| Compound | Symmetry | measured | Method | Remark | Calculated E_gap [eV] |
|---|---|---|---|---|---|
| Ti2ON2 | P1 | - | HSE06 | - | 2.14 |
| AlVMoO7 | Pnma, #62 | - | HSE06 | - | 3.86 |
| YCrTeO6 | P-31c, #163 | - | HSE06 | - | 4.48 |
| HfW2O8 | C2/m, #12 | - | HSE06 | - | 4.88 |
| Hf3Ge | P42/n, #86 | band gap = 0 eV (metallic, no gap) | r2SCAN | - | 0.00 |
| CaInI3 | Cmcm, #63 | - | HSE06 | - | 3.50 |
| Cd2SeS | I-42d | - | HSE06+D3 | - | 1.85 |
| Sc2OsGa | P4/mmm, #123 | - | r2SCAN | - | 0.00 |
| Ho3Zr2Sb3 | P63/mcm, #193 | - | r²SCAN+rVV10 | 4f levels left out | 0.00 |
| Sr2ScCrAsO3 | P4/nmm | - | HSE06 | - | 0.00 |
| IrAs3 | Im-3, #204 | - | HSE06 | - | 0.76 |
| CdGaSbS | Pca21, #29 | - | HSE06+D3 | - | 1.55 |
| BaPbSi2O6 | Cmcm | - | HSE06 | - | 5.19 |
| Co2SbSe | P-6m2 | - | r²SCAN+rVV10 | - | 0.00 |
| Li2Ca4Si4O13 | P-1, #2 | - | GW (G₀W₀@r²SCAN) | - | 7.69 |
| α-SrTa2O6 | - | band gap = 4.4 eV (powder, diffuse-reflection absorption spectroscopy) | DD-r²SCANH with spin-orbit coupling | - | 5.67 |
| CsK2Sc(PO4)2 | P-3m1, #164 | - | HSE06 | - | 6.18 |
| Bi3SbSe6 | R3m, #160 | - | HSE06+D3 | - | 0.44 |
| Sr2SnSe3F2 | Pnma, #62 | Sr2SnSe3F2 (orthorhombic): band gap = 2.24 eV | r2SCAN | - | 1.91 |
| Ti4SnO10 | P-1, #2 | - | DD-r²SCANH with spin-orbit coupling | - | 3.81 |
| Mg36TcIr17 | P4/mmm, #123 | - | PBEsol | - | 0.00 |
| Ca3Cu12PdSn16O48 | Fmm2, #42 | - | HSE06 | - | 2.77 |
| NbTe5 | Cmcm, #63 | - | r²SCAN+rVV10 | - | 0.00 |
| InS | Pnnm | band gap = 2.07 eV (β, orthorhombic, indirect) | DD-RSH-CAM with spin-orbit coupling | - | 2.40 |
| Ni8Zn | I4/mmm, #139 | - | r²SCAN+rVV10 | - | 0.00 |
| Ba24Zr5MoO36 | P-3 | - | r2SCAN | - | 0.62 |
| Ag8Cd4MnSn3Se12S4 | Cm | - | HSE06 | - | 0.00 |
| U2RhSi3 | P6/mmm, #191 | - | r2SCAN | - | 0.00 |
| La24ScIn7O48 | Cm | - | r²SCANh | - | 4.21 |
| MnSI | Pmmn, #59 | - | r²SCAN+rVV10 | - | 0.00 |
| Ba3Bi2RuO9 | P-1, #2 | - | HSE06 | - | 1.27 |
| BaCuSn3 | I4mm, #107 | - | r2SCAN | - | 0.00 |